Computed values

C1 Cl6 F2 Ti1 (space group P-1) by r²SCAN+rVV10 => calculated E_gap 2.8 eV
gold(I) chloride (space group Cmme) by r²SCAN+D4 => calculated E_gap 2.0 eV
In2 O4 W1 (space group Fd-3m) by PBE => calculated E_gap 0.9 eV
Ba1 Ga2 Te4 (space group I422) by HSE06 => calculated E_gap 1.2 eV
Ba1 Fe4 Lu1 O7 (space group P1) by r²SCAN+U => calculated E_gap 1.3 eV
As1 Np1 S1 (space group P21/m) by r2SCAN => calculated E_gap 0.0 eV
Ba1 Ge1 Mg4 Sb2 (space group P4/mmm) by DD-r²SCANH with spin-orbit coupling => calculated E_gap 0.8 eV
AgScTiSe4 (space group Imma) by r²SCAN+rVV10 => calculated E_gap 0.0 eV
In1 K2 Li1 P2 (space group Ibam) by HSE06 => calculated E_gap 2.1 eV
lithium indium oxide (space group I41/amd) by PBE0 => calculated E_gap 4.1 eV [experimental value: optical gap 4.0 eV (from a Tauc plot, at an unstated temperature, by diffuse reflectance, on a powder)]
CsIrO4 (space group Pbcm) by HSE06 => calculated E_gap 0.0 eV
Ge2 Lu1 Ni1 (space group Immm) by r2SCAN => calculated E_gap 0.0 eV
sulvanite Cu3NbTe4 by r2SCAN => calculated E_gap 1.1 eV
Co3 Ru1 Sc2 Si4 (space group P-4m2) by r2SCAN => calculated E_gap 0.0 eV
Er7 Po2 Si2 (space group Imm2) by r2SCAN (remark: 4f levels left out) => calculated E_gap 0.0 eV
Cs2NaYCl6 (space group Fm-3m) by PBE0 => calculated E_gap 7.3 eV
chalcopyrite lithium indium telluride by HSE06 => calculated E_gap 2.3 eV [experimental value: band gap 1.5 eV (tetragonal, direct)]
Br6 Cs1 Sb1 (space group C2/c) by HSE06 => calculated E_gap 2.0 eV
In5 Pt11 (space group P2/m) by r2SCAN => calculated E_gap 0.0 eV
Br2 Cl2 Se15 (space group C2) by HSE06 => calculated E_gap 1.6 eV
La1 Mg3 N3 (space group P63/m) by HSE06 => calculated E_gap 2.1 eV
As1 Be1 Na1 (space group P63/mmc) by HSE06 => calculated E_gap 2.0 eV
LiBaCl3 (space group Cmcm) by HSE06 => calculated E_gap 5.9 eV
C2 Cd1 Li2 O6 (space group R-3) by GW (G₀W₀@r²SCAN) => calculated E_gap 6.6 eV
Se1 Si1 Ta1 (space group P4/nmm) by r2SCAN => calculated E_gap 0.0 eV
Be1 Ga3 Sb1 Te4 (space group P1) by r2SCAN => calculated E_gap 1.4 eV
Bi1 Cs1 Mg1 (space group P4/nmm) by HSE06 => calculated E_gap 1.1 eV
K4Re2OCl10 (space group I4/mmm) by r2SCAN => calculated E_gap 1.6 eV
LiLaAs (space group P63/mmc) by r2SCAN => calculated E_gap 0.0 eV
Lu1 O4 Pa1 (space group P4/mmm) by HSE06 => calculated E_gap 3.9 eV
Gd4Pt3Bi4 (space group P-43m) by r2SCAN => calculated E_gap 0.0 eV
TlZn3GaO6 (space group R3m) by HSE06 => calculated E_gap 2.1 eV